Computed values

MACE-MPA-0 (machine-learned potential) run on Ba5P2OSe in P4/mmm finished: formation energy = -1.50 eV per atom
optPBE-vdW run on SeSn in R-3m finished: formation energy = -0.41 eV per atom; vs observed: SeSn (Pnma): formation enthalpy -88.6 kJ/mol
r²SCAN run on Al3BGa3Sb7 in R3m finished: formation energy = -0.08 eV per atom
r²SCAN run on Co8Fe in I4/mmm (remark: doubtful: it includes the strain energy of another functional's geometry) finished: formation energy = -0.02 eV per atom
HSE run on Fe2Ir4Au3 in C2/m (remark: doubtful: it includes the strain energy of another functional's geometry) finished: formation energy = 0.17 eV per atom
GGA-PBEsol run on Ce3FeIn in Pm-3m finished: formation energy = -0.18 eV per atom
GGA-PBEsol run on In3O6Sn2Ti in C2/m finished: formation energy = -1.41 eV per atom
HSE run on AuBr4Cl2CuRb2 in I4/mmm finished: formation energy = -1.08 eV per atom
LDA run on ClITeZr in R3m finished: formation energy = -1.07 eV per atom
HSE run on Ba4InSn8TlZn6 in I-42m finished: formation energy = -0.43 eV per atom
GGA-PBEsol run on CoPt2Sc3 in P4/mmm finished: formation energy = -0.92 eV per atom
r²SCAN run on CaIr3LaRh in R-3m finished: formation energy = -0.66 eV per atom
PET-OMAD-S (machine-learned potential) run on Al2B2P3As in P3m1 finished: formation energy = -0.15 eV per atom
vdW-DF-cx run on SbTe6Ti3 in R-3 (remark: doubtful: it includes the strain energy of another functional's geometry) finished: formation energy = -0.50 eV per atom
vdW-DF3-opt1 run on Pb2Cd3SnSe6 in P3m1 (remark: doubtful: it includes the strain energy of another functional's geometry) finished: formation energy = -0.50 eV per atom
vdW-DF2 run on La4NbSSe2 in Fmmm (remark: doubtful: it includes the strain energy of another functional's geometry) finished: formation energy = -1.24 eV per atom
SevenNet-l3i5 (machine-learned potential) run on F3K3O3Te in R3 finished: formation energy = -2.02 eV per atom
r²SCAN run on BaF6Mn2 in P-31m finished: formation energy = -3.33 eV per atom
BEEF-vdW run on La2NiCuGe2 in P-6m2 (remark: doubtful: it includes the strain energy of another functional's geometry) finished: formation energy = -0.67 eV per atom
GGA-PBEsol run on Ni2Se3 in R-3 finished: formation energy = -0.33 eV per atom
SevenNet-0 (machine-learned potential) run on Ti2Ir2Co2ZnAl in P-4m2 finished: formation energy = -0.71 eV per atom
GGA-PBEsol run on MgPb3S4 in R-3m finished: formation energy = -0.74 eV per atom
rVV10 run on Ca2ClCrO3 in P4/nmm finished: formation energy = -2.71 eV per atom
rVV10 run on SSe9Ta4Ti in R3m finished: formation energy = -0.82 eV per atom
r²SCAN run on Au3C6KN6Pt in P312 (remark: doubtful: a missing or small moment may come from starting with too little spin, or none) finished: formation energy = 0.30 eV per atom
GGA-PBEsol run on Sc3As2Te in P63/mmc finished: formation energy = -1.42 eV per atom
HSE run on AuCr2N in Pmmn (remark: not the ground state; doubtful: it includes the strain energy of another functional's geometry) finished: formation energy = 0.50 eV per atom
rev-vdW-DF2 run on kesterite Cu2Se4SnZn in I-4 (remark: doubtful: it includes the strain energy of another functional's geometry) finished: formation energy = -0.37 eV per atom; vs observed: formation enthalpy -392 kJ/mol, or -0.5079 eV/atom (calorimetry of direct synthesis from the elements)
BEEF-vdW run on Co3Ge4Ni in Pm (remark: doubtful: it includes the strain energy of another functional's geometry) finished: formation energy = -0.17 eV per atom
rev-vdW-DF2 run on ordered NiTe0.5Se1.5 in C2/m finished: formation energy = -0.29 eV per atom
WC run on Ca3CePd4 in P4/mmm (remark: doubtful: it includes the strain energy of another functional's geometry) finished: formation energy = -0.63 eV per atom
GGA-PBEsol run on NSiY3 in Cmcm finished: formation energy = -1.10 eV per atom